Formula	Space group	Case	Theory	Remark	Result	measured
ScRh3B2	P6/mmm, no. 191	-	PET-OMAD-S (machine-learned potential)	-	lowest optical phonon at the zone centre (negative if imaginary) 38.19 cm⁻¹	-
K2GeClBr3	Immm	-	HSE06	-	density 2.963 g/cm³; mean distance to the nearest neighbour 2.866 Å; lattice constant a 5.211 Å; lattice constant b 5.450 Å; lattice constant c 16.81 Å; mean distance from the K site to its 9 nearest neighbours 3.628 Å	-
Ti3WRu4	Pmmm, no. 47	-	HSE06	-	volume 14.3 Å³ per atom	-
AlN	Fm-3m	-0.5% biaxial strain in the (001) plane	vdW-DF3-opt1	-	energy relative to the unstrained cell 0.678 meV/atom; mean in-plane stress, positive in tension -2.543 GPa	-
Cu2InGaTe4	I-4, no. 82	(110)-plane biaxial strain: +2.25%, cell clamped out of plane	PBE0	-	computed smallest direct gap 1.468 eV	Cu2InGaTe4 (alloy, I-42d): band gap 1.27 eV (film, optical absorption)
Cu2Co	P-3m1, no. 164	-	EAM (force field)	-	elastic constant C11 214.0 GPa; elastic constant C12 98.95 GPa; elastic constant C13 65.89 GPa; elastic constant C33 246.4 GPa; elastic constant C44 25.19 GPa	-
K3RbAg2Sb2	Pm, no. 6	-	r2SCAN+D4	-	mean electronic relative permittivity 6.368; long-wavelength refractive index (mean over directions) 2.523	-
ZrRh2Ga	Immm	-	SG4	-	density of states within about 0.4 eV of the Fermi level 0.311 states/eV per atom	-
K4SiGeP4	I222	-1% uniaxial strain along [001]	PBEsol	-	volume 27.0 Å³ per atom	-
Ba2Cd2Au4LiZn	C222	-	r2SCAN	-	density 9.162 g/cm³; mean distance to the nearest neighbour 2.892 Å; lattice constant a 6.289 Å; lattice constant b 12.47 Å; lattice constant c 6.284 Å; mean distance from the Li site to its 8 nearest neighbours 2.997 Å	-
NbFePt2	P4/mmm, no. 123	-	LDA (VWN)	-	computed band gap 0.00 eV	-
CaY2InS	P4/mmm, no. 123	-	HSE06	-	elastic constant C33 127.3 GPa; elastic constant C44 24.20 GPa; Poisson's ratio (Hill average) 0.231; longitudinal speed of sound in a polycrystal 5.016 km/s; transverse speed of sound in a polycrystal 2.968 km/s; elastic Debye temperature 322.2 K	-
BeHg3S4	P-43m, no. 215	-	PBEsol	-	mean electron effective mass 0.08 electron masses	-
beta-Co2As2O7	C2/m	-	HSE06	doubtful: two programs disagree under PBEsol	lowest optical phonon at the zone centre (negative if imaginary) -336.0 cm⁻¹	-
Mn2OsSi	Pmmm, no. 47	(100) in-plane biaxial strain of +1.2%	PBEsol+SOC	doubtful	net magnetic moment 0.50 μB per atom	-
IrRhAgGa	F-43m	on the lattice of IrRhZnGa	PBEsol	without LO-TO splitting	highest zone-center phonon frequency 259 cm⁻¹	-
3R-ScCuO2	-	-	PBEsol	-	lowest optical phonon at the zone centre (negative if imaginary) 132.1 cm⁻¹; mean lattice thermal conductivity at 300 K 17.32 W/(m K); lattice thermal conductivity across the c axis at 300 K 15.65 W/(m K); lattice thermal conductivity along the c axis at 300 K 20.64 W/(m K); mean lattice thermal conductivity at 300 K with a single isotope of each element 17.57 W/(m K)	-
HfRu3B	Pm-3m, no. 221	-	HSE06	-	formation energy -0.67 eV per atom	-
TiNb5	Cmmm, no. 65	at a pressure of 7.5 GPa	r2SCAN+SOC	-	volume 17.1 Å³ per atom	-
K2CaSn2S4	C2/m, no. 12	-	r2SCAN	-	volume 30.9 Å³ per atom	-
Zr3MnO	Pm-3m, no. 221	uniaxial strain ε = -1% along [110]	CHGNet 0.3.0 (machine-learned potential)	-	lowest optical phonon at the zone centre (negative if imaginary) 27.16 cm⁻¹	-
AgGaCl3Br	P1, no. 1	-	LDA	-	volume 25.9 Å³ per atom	-
In4BiSb3	I4mm, no. 107	at a pressure of 1.5 GPa	r2SCAN	-	lattice constant a 6.793 Å; lattice constant c 10.03 Å; density 7.418 g/cm³; mean distance to the nearest neighbour 2.985 Å; shortest distance from Sb to its first shell of neighbours 2.975 Å; longest distance from Sb to its first shell of neighbours 2.982 Å	-
InAlS2	Cm, no. 8	-	AFQMC	-	cohesive energy 4.042 eV/atom	-
TaTi3C4	Cmmm, no. 65	-	GFN1-xTB (tight binding)	-	lowest optical phonon at the zone centre (negative if imaginary) 173.1 cm⁻¹	-
BaIrRhB2	I-4m2, no. 119	-	r2SCAN	-	lattice constant a 3.923 Å; lattice constant c 11.45 Å; density 8.554 g/cm³; mean distance to the nearest neighbour 2.379 Å	-
MgCdZnO3	P3m1, no. 156	at a pressure of 5 GPa	r2SCAN	-	mean lattice thermal conductivity at 300 K 13.78 W/(m K); lattice thermal conductivity across the c axis at 300 K 18.14 W/(m K); lattice thermal conductivity along the c axis at 300 K 5.061 W/(m K); mean lattice thermal conductivity at 300 K with a single isotope of each element 14.54 W/(m K)	-
Hg2SnGeAs4	I-42m	-	HSE06	-	volume 26.9 Å³ per atom	-
K2GaAlO4	P2/m, no. 10	-	LDA	-	formation energy -2.43 eV per atom	-
MgZn3S4	P-43m, no. 215	(001) in-plane biaxial strain of -1.5%	GW (G0W0 from r2SCAN)	-	computed band gap 3.91 eV	Zn0.75Mg0.25S (alloy, P63mc): band gap 3.95 eV (film, 300 K, optical transmission)
CaSnN2	P4/nmm, no. 129	-	PET-MAD-S 1.6 (machine-learned potential)	-	formation energy -0.45 eV per atom	-
Cs2YbCl4	I4/mmm	-	LDA	without LO-TO splitting	highest zone-center phonon frequency 281 cm⁻¹	-